When Al_Si (site 4 of 5) in SnSi5C4Ge2 (space group P3m1) (1 in 15) is calculated with PBEsol, the lattice parameter a is 3.358 angstrom, the unit-cell edge length c is 17.46 angstrom, the average distance from the impurity site to the 4 nearest atoms is 2.108 angstrom and the relative change in volume per atom is 0.350 %. When Sn4Si4C5Ge3 (space group Pm) is calculated with r2SCAN, the lattice parameter a is 6.363 angstrom, the lattice constant b is 3.532 angstrom, the unit-cell edge length c is 12.09 angstrom and the cell angle beta (conventional cell) is 90.01 degrees. When CaCu5-type YNi5 is calculated with PBEsol, the lattice parameter a is 4.810 angstrom, the unit-cell edge length c is 3.901 angstrom, the density is 8.123 g cm⁻³, the mean nearest-neighbour distance is 2.458 angstrom and the average distance from Ni to its 6 nearest neighbors is 2.396 angstrom. Experiment gives it a = 4.879 Å (CaCu5 type, powder, 293 K, X-ray diffraction) and a density of 7.76 g/cm³ (CaCu5 type, X-ray density from lattice constants). We ran PBE+D3(BJ) on Sb substituting for S in SnPtSSe3 (space group P3m1) (1 in 4) and found that its lattice parameter a is 3.816 angstrom, its unit-cell edge length c is 10.46 angstrom, its average distance from the impurity site to the 3 nearest atoms is 2.866 angstrom and its relative change in volume per atom is 0.499 %. When Pb2SSe (space group R-3m) is calculated with PBE, the lattice parameter a is 4.319 angstrom, the unit-cell edge length c is 21.16 angstrom, the density is 7.658 g cm⁻³, the mean nearest-neighbour distance is 3.035 angstrom and the shortest interatomic distance d_min is 3.016 angstrom. We ran r2SCAN on W7Mo (space group C2/m) and found that its lattice parameter a is 10.02 angstrom, its lattice constant b is 3.169 angstrom and its unit-cell edge length c is 8.975 angstrom. We ran PBE on rock-salt scandium monoantimonide (space group Fm-3m) and found that its lattice parameter a is 5.890 angstrom, its density is 5.418 g cm⁻³, its mean nearest-neighbour distance is 2.945 angstrom and its shortest interatomic distance d_min is 2.945 angstrom. In the lab, ScSb (Fm-3m) shows a = 5.86 Å (rock-salt). We ran PBEsol on Sb_Si (site 5 of 5) in GeSi5N8 (space group Pm) (10% Sb) and found that its lattice parameter a is 7.723 angstrom, its lattice constant b is 3.005 angstrom, its unit-cell edge length c is 7.679 angstrom, its average distance from the impurity site to the 4 nearest atoms is 2.033 angstrom and its relative change in volume per atom is 3.928 %. We ran PBE on Al_Hf in zinc-blende hafnium(IV) carbide (1 in 16) and found that its lattice parameter a is 5.016 angstrom, its average distance from the impurity site to the 4 nearest atoms is 2.104 angstrom and its relative change in volume per atom is -1.438 %. We ran PBE on CuPt-ordered Ga2AsSb (space group R3m) and found that its lattice parameter a is 4.240 angstrom and its unit-cell edge length c is 20.78 angstrom. We ran PBEsol on P substituting for Se in Cu2ZnSnSe4 (space group I-42m) (1 in 16) and found that its lattice parameter a is 5.633 angstrom, its unit-cell edge length c is 11.35 angstrom, its average distance from the impurity site to the 4 nearest atoms is 2.312 angstrom and its relative change in volume per atom is -0.947 %. We ran PBE on YAlSi (space group Cmcm) and found that its lattice parameter a is 4.006 angstrom, its lattice constant b is 10.31 angstrom, its unit-cell edge length c is 5.717 angstrom, its density is 4.049 g cm⁻³, its mean nearest-neighbour distance is 2.750 angstrom and its shortest interatomic distance d_min is 2.664 angstrom. When it is measured, a = 3.995, b = 10.298, c = 5.708 Å (diffraction, on the paper's own axes). We ran PBE on PtSn4 (space group Ccce) and found that its lattice parameter a is 6.541 angstrom, its lattice constant b is 11.59 angstrom, its unit-cell edge length c is 6.536 angstrom, its density is 8.980 g cm⁻³, its mean nearest-neighbour distance is 2.835 angstrom and its shortest interatomic distance d_min is 2.835 angstrom. In the lab, it shows a = 6.418, b = 11.366, c = 6.384 Å (orthorhombic PtSn4, Ccce setting, diffraction refinement, on the paper's own axes). When Nb_W in WMoO6 (space group P4mm) (1 in 4) is calculated with PBEsol, the lattice parameter a is 5.319 angstrom, the unit-cell edge length c is 3.988 angstrom, the average distance from the impurity site to the 5 nearest atoms is 1.930 angstrom and the relative change in volume per atom is 1.173 %. We ran PBE on NbW6 (space group C2/m) and found that its lattice parameter a is 18.40 angstrom, its lattice constant b is 4.518 angstrom, its unit-cell edge length c is 2.764 angstrom, its density is 17.37 g cm⁻³, its mean nearest-neighbour distance is 2.745 angstrom and its cell angle beta (conventional cell) is 95.77 degrees. We ran PBEsol on GeSi4C5 (space group I-4) and found that its lattice parameter a is 6.970 angstrom and its unit-cell edge length c is 4.410 angstrom. When In3AlN2P2 (space group Cmm2) is calculated with PBE, the lattice parameter a is 7.469 angstrom, the lattice constant b is 7.691 angstrom and the unit-cell edge length c is 5.334 angstrom. When SnGe3Te4 (space group Cm) is calculated with r2SCAN, the lattice parameter a is 7.830 angstrom, the lattice constant b is 4.257 angstrom, the unit-cell edge length c is 14.39 angstrom, the density is 6.016 g cm⁻³, the mean nearest-neighbour distance is 2.841 angstrom and the average distance from Sn to its 6 nearest neighbors is 3.185 angstrom. We ran PBEsol on Co_Ni in PdNi (space group P-6m2) (1 in 18) and found that its lattice parameter a is 2.652 angstrom, its unit-cell edge length c is 4.184 angstrom, its average distance from the impurity site to the 12 nearest atoms is 2.610 angstrom and its relative change in volume per atom is 0.013 %. We ran PBEsol on bixbyite gadolinium(III) oxide and found that its lattice parameter a is 10.72 angstrom. Measurements on Gd2O3 (Ia-3) find a = 10.813 Å. We ran PBEsol on Au_Pd (next to 3 Ca and 6 Pb) in CaPdPb (space group P-62m) (11.1% Au) and found that its lattice parameter a is 7.834 angstrom, its unit-cell edge length c is 3.875 angstrom, its average distance from the impurity site to the 9 nearest atoms is 2.988 angstrom and its relative change in volume per atom is 1.318 %. When TbAl4 (space group Imma) is calculated with PBEsol, the lattice parameter a is 4.394 angstrom, the lattice constant b is 6.159 angstrom and the unit-cell edge length c is 13.62 angstrom. We ran r2SCAN on antifluorite dimagnesium germanide and found that its lattice parameter a is 6.367 angstrom. Experiment gives it a = 6.391 Å (fluorite or antifluorite). When ZrMoS4 (space group Pmmn) is calculated with PBE+D3(BJ), the lattice parameter a is 3.317 angstrom, the lattice constant b is 11.75 angstrom, the unit-cell edge length c is 5.861 angstrom, the density is 4.585 g cm⁻³, the mean nearest-neighbour distance is 2.442 angstrom and the average spacing between neighboring layers is 5.876 angstrom.